Computed values

Task: estimate the DFT-HSE06 result for rhombohedral Ba₂LaO₆Ru (R3̄, No. 148).
Answer: mean atomic volume 15.5 Å3/atom
In experiments on Ba2LaO6Ru (P-1), the volume is 15.59 Å³/atom (diffraction).

Q: What does SevenNet-l3i5 (machine-learned potential) give for triclinic CuF₆Zr (P1̄, No. 2)?
A: The mean atomic volume is 16.2 Å3/atom.

Task: estimate the SevenNet-l3i5 (machine-learned potential) result for rhombohedral Al₂C₃Cr₅ (R3̄m, No. 166).
Answer: mean atomic volume 10.7 Å3/atom

Task: estimate the DFT-PBEsol result for Y3Pd2Zn4 (C2/m).
Answer: mean atomic volume 19.1 Å3/atom